First-principles data

1. InGaAl2N4 in No. 111, under biaxial strain of -0.5% in the (001) plane: PET-OMAD-S (machine-learned potential) volume 11.8 Å³/atom
2. SbVSe4 in P63/mmc, -3.6% biaxial strain in the (0001) plane: PBE+D3(BJ) volume 21.3 Å³/atom
3. HfTi3Si2Ge2 in Pm, -0.75% biaxial strain in the (001) plane: PET-OMAD-S (machine-learned potential) volume 15.5 Å³/atom
4. wurtzite AlSb in No. 186: vdW-DF-C09 volume 29.7 Å³/atom [experiment: AlSb (F-43m): volume 28.86 Å³/atom (diffraction)]
5. Ge3Cl8 in P21/c: rev-vdW-DF2 volume 24.3 Å³/atom
6. In6AsSb5 in No. 156, under biaxial strain of +2% in the (0001) plane: DFT-r2SCAN volume 35.1 Å³/atom
7. In5AlN6 in No. 157: GFN1-xTB (tight binding) volume 16.5 Å³/atom
8. ordered CuCl0.25I0.75 in No. 8, pressure: 0.5 GPa: vdW-DF volume 29.0 Å³/atom
9. NiSi2 in Fm-3m: CHGNet 0.3.0 (machine-learned potential) volume 13.1 Å³/atom [experiment: volume 13.17 Å³/atom (diffraction)]
10. Pt4GeV in No. 187, under biaxial strain of -2.4% in the (0001) plane: DFT-PBEsol volume 14.5 Å³/atom
11. rock-salt SrSe in Fm-3m, at 1 GPa: optB88-vdW volume 30.2 Å³/atom [experiment: SrSe (Fm-3m) at ambient pressure: volume 30.23 Å³/atom (diffraction)]
12. Ga2NP in No. 156: DFT-PBE volume 16.1 Å³/atom
13. ZnCdC2O6 in No. 148: DFT-r2SCAN volume 10.4 Å³/atom
14. CoVSe4 in No. 65: DFT (LDA) volume 18.1 Å³/atom
15. InBAs2 in P-4m2: PBE+D3(BJ) volume 20.4 Å³/atom
16. HfSnS2Se2 in No. 8, under biaxial strain of +2.4% in the (001) plane: optB88-vdW volume 26.6 Å³/atom
17. NaLaHfSnO6 in No. 82, -1.6% strain applied along the [110] axis: PET-OMAD-S (machine-learned potential) volume 13.0 Å³/atom
18. Fe3RuPtNi in No. 156: MACE-MPA-0 (machine-learned potential) (remark: not the ground state) volume 13.0 Å³/atom
19. ordered Hf0.75Zr0.25O2 in No. 2: DFT-PBE volume 11.3 Å³/atom
20. ordered Zr0.5Ti0.5Si2 in No. 59, under biaxial strain of +2% in the (010) plane: DFT-PBE volume 16.1 Å³/atom
21. TiMoCSi in R3m: DFT-r2SCAN volume 13.1 Å³/atom
22. SnPtS4 in No. 156, under biaxial strain of -0.8% in the (0001) plane: DFT (LDA) volume 19.7 Å³/atom
23. Li2TaNbO6 in No. 148, +0.75% strain applied along the [1-100] axis: DFT-PBE volume 10.9 Å³/atom
24. In6P5As in No. 8, -2% strain applied along the [001] axis: PET-MAD-S 1.6 (machine-learned potential) volume 25.9 Å³/atom
25. ordered Sc0.5In0.5N in No. 166, under biaxial strain of +2% in the (0001) plane: DFT-PBE volume 12.7 Å³/atom
26. CoNi3Al4 in No. 123: PET-OMat-S (machine-learned potential) volume 11.9 Å³/atom
27. GaBNP in No. 187: PBE+D3(BJ) volume 15.5 Å³/atom
28. InGa2PAs2 in No. 44, under biaxial strain of -3% in the (001) plane: PET-OMAD-S+D3(BJ) (machine-learned potential) volume 22.2 Å³/atom
29. LiScZr2O6 in No. 12: DFT-PBEsol volume 14.4 Å³/atom
30. LaAgO3 in Pm-3m, at 5 GPa: DFT-r2SCAN volume 13.0 Å³/atom
31. B2Al2P3As in Amm2: PET-OMat-S (machine-learned potential) volume 16.6 Å³/atom
32. In2GaAlN4 in No. 6, under biaxial strain of +3% in the (010) plane: MACE-MPA-0 (machine-learned potential) volume 14.0 Å³/atom